DFT (r2SCAN) predicts that antifluorite Be2C has a shear modulus μ of 243 GPa and a Young's modulus of 524 GPa. Experimentally, it has a Young's modulus of 313.81 GPa (293 K).
r2SCAN+U gives Ba6Ni5O15 (No. 155) a shear modulus μ of 51 GPa and a Young's modulus of 133 GPa.
r2SCAN+U gives MnSiF6 (No. 148) a shear modulus μ of 29 GPa and a Young's modulus of 63 GPa.
DFT (r2SCAN) predicts that NaAgAl2Se4 (I-4) has a shear modulus μ of 14 GPa and a Young's modulus of 38 GPa.
DFT (r2SCAN) gives Ba2AgO3 (No. 71) a shear modulus μ of 37 GPa and a Young's modulus of 98 GPa.
DFT (r2SCAN) predicts that Hf4CN3 (No. 166) has a shear modulus μ of 180 GPa and a Young's modulus of 443 GPa.
DFT (r2SCAN) gives Al3O3N (No. 166) a shear modulus μ of 150 GPa and a Young's modulus of 370 GPa. As measured, Al3O3N (spinel, Fd-3m) has a Young's modulus of 330 GPa (298 K).
DFT (r2SCAN) gives SiP (No. 160) a shear modulus μ of 24 GPa and a Young's modulus of 58 GPa.
r2SCAN+rVV10 gives Cs2LiBr3 (Cmcm) a shear modulus μ of 9 GPa and a Young's modulus of 23 GPa.
r2SCAN+U gives clinopyroxene CaMnGe2O6 a shear modulus μ of 47 GPa and a Young's modulus of 123 GPa.
r2SCAN+rVV10 predicts that BiInO2 (No. 194) has a shear modulus μ of 41 GPa and a Young's modulus of 111 GPa.
DFT (r2SCAN) gives Co2FeO4 (No. 74) a shear modulus μ of 71 GPa and a Young's modulus of 190 GPa.
DFT (r2SCAN) gives PrMn4Al8 (No. 139) a shear modulus μ of 76 GPa and a Young's modulus of 179 GPa.
DFT (r2SCAN) gives Co2CrAl (Fm-3m) a shear modulus μ of 116 GPa and a Young's modulus of 295 GPa.
DFT (PBEsol) gives ScZr2N (No. 65) a shear modulus μ of 40 GPa and a Young's modulus of 106 GPa.
DFT (r2SCAN) predicts that thortveitite (Sc2Si2O7) (No. 12) has a shear modulus μ of 78.3 GPa and a Young's modulus of 204 GPa. Measurements on it find a Young's modulus of 229 GPa (beta (type C), ceramic, 300 K, nanoindentation).
r2SCAN+rVV10 predicts that GeAs2Te4 (No. 166) (spin polarization neglected) has a shear modulus μ of 28.2 GPa and a Young's modulus of 68.5 GPa.
DFT (r2SCAN) gives Hg2SnSe4 (No. 82) a shear modulus μ of 15 GPa and a Young's modulus of 38 GPa.
DFT (r2SCAN) gives La5Sb3 (No. 193) a shear modulus μ of 30 GPa and a Young's modulus of 76 GPa.
DFT (r2SCAN) predicts that YInO3 (P63cm) has a shear modulus μ of 64 GPa and a Young's modulus of 170 GPa.
DFT (r2SCAN) predicts that Ga4SnS7 (No. 31) has a shear modulus μ of 15 GPa and a Young's modulus of 38 GPa.
DFT (r2SCAN) gives KGe2N3 (Cmc21) a shear modulus μ of 88 GPa and a Young's modulus of 223 GPa.
r2SCAN+U predicts that Li2Ni3RhO8 (C2/m) has a shear modulus μ of 65.3 GPa and a Young's modulus of 168 GPa.
DFT (r2SCAN) predicts that ZrSi2O6 (No. 15) has a shear modulus μ of 57 GPa and a Young's modulus of 144 GPa.
DFT (r2SCAN) predicts that PdGa2 (No. 225) has a shear modulus μ of 19 GPa and a Young's modulus of 55 GPa.
DFT (r2SCAN) predicts that Rb3GaF6 (Fm-3m) has a shear modulus μ of 10 GPa and a Young's modulus of 28 GPa.
DFT (r2SCAN) predicts that MoRhP (No. 62) has a shear modulus μ of 111 GPa and a Young's modulus of 290 GPa.
DFT (r2SCAN) predicts that Sc4NiAu3 (No. 123) has a shear modulus μ of 40 GPa and a Young's modulus of 108 GPa.
DFT (r2SCAN) gives L12 Ni3Ge a shear modulus μ of 99 GPa and a Young's modulus of 257 GPa.
DFT (r2SCAN) gives Mg3BN3 (No. 194) a shear modulus μ of 41 GPa and a Young's modulus of 110 GPa.
DFT (r2SCAN) predicts that Sc3Te (Cmcm) has a shear modulus μ of 41 GPa and a Young's modulus of 102 GPa.
r2SCAN+rVV10 predicts that Hg3BeTe4 (No. 215) has a shear modulus μ of 17.2 GPa and a Young's modulus of 46 GPa.